Computed values

Q: What does r²SCAN give for the (132) surface plane of In2ZnAs2Se in Imm2?
A: The E_surf is 0.5 J/m^2.

Q: What does r²SCAN give for the (211) surface plane of Rh2O3(II)?
A: The E_surf is 2.0 J/m^2.

Task: estimate the r²SCAN result for PbCaTe2 in R-3m.
Answer: conduction-band density of states effective mass 0.40 m₀, hole density-of-states effective mass 0.29 m₀, r²SCAN mean hole effective mass m_h* 0.32 m₀, minimum CB to CB+1 separation ΔE_min around the CBM 0.23 eV, electron effective mass in the lightest direction 0.24 m₀ and heaviest principal electron mass 1.04 m₀

Task: estimate the r²SCAN+rVV10 result for MgEr2Te4 in Fd-3m.
Answer: atomic volume 34 A^3/atom

Q: What does r²SCAN give for Ag16Mg7ZnGe8O32 in I-4?
A: The atomic volume is 14 A^3/atom.

Task: estimate the r²SCAN+U result for MnLiSi2O6 in P-1.
Answer: magnetic moment 0.0 μB per atom

Q: What does r²SCAN+rVV10 give for cristobalite-type BAsO4 in I-4?
A: The atomic volume is 11 A^3/atom.
In the lab, BAsO4 (I-4) shows a volume of 11.26 Å³/atom (diffraction).

Task: estimate the r²SCAN result for the (120) surface of Ti5Ru6Al in Immm.
Answer: E_surf 3.0 J/m^2

Task: estimate the r²SCAN result for hexagonal V2N.
Answer: theoretical density 6.21 g/cm^3, crystal binding energy relative to isolated atoms 5.80 eV atom⁻¹ and D(E_F) 0.517 per eV per atom
In experiments on V2N (P-31m), the density is 5.99 g/cm³ (specific gravity).

Q: What does r²SCAN+U give for the (001) surface plane of V10Mg9O24 in P-1 (remark: with the H2O split)?
A: The energy of adsorption of H2O at a metal or metalloid ion site is -2.05 eV and the relative energy of adsorption ΔE_ad(CO) − ΔE_ad(H2O) at a surface metal or metalloid ion is 0.74 eV.

Q: What does r²SCAN+rVV10 give for PbCdSbAs in Cc?
A: The calculated E_gap is 0.0 eV.

Task: estimate the r²SCAN result for the (001) surface plane of Pd2Mo in Immm.
Answer: vacuum work function 5.1 eV

Task: estimate the r²SCAN result for Zn7ReLa8C8 in Cm.
Answer: modulus of elasticity in shear 21 GPa and Young's modulus 56 GPa

Q: What does HSE give for CaFe2O4-type In2SrO4?
A: The calculated E_g^dir is 3.52 eV and the calculated band gap including spin-orbit coupling is 3.46 eV.
As measured, In2SrO4 (Pnma) has a band gap of 3.6 eV (tunnel structure).

Q: What does G₀W₀@r²SCAN (with r²SCAN's spin-orbit coupling added) give for SnCaBr4 in C2/m?
A: The calculated lowest direct energy gap at the G0W0 level including spin–orbit interaction is 4.28 eV and the calculated G0W0+SOC direct–fundamental gap difference is 0.11 eV.

Task: estimate the r²SCAN result for the (010) surface of PrCoC2 in Cc.
Answer: adsorption energy of the undissociated NH3 molecule with the r²SCAN meta-GGA -0.80 eV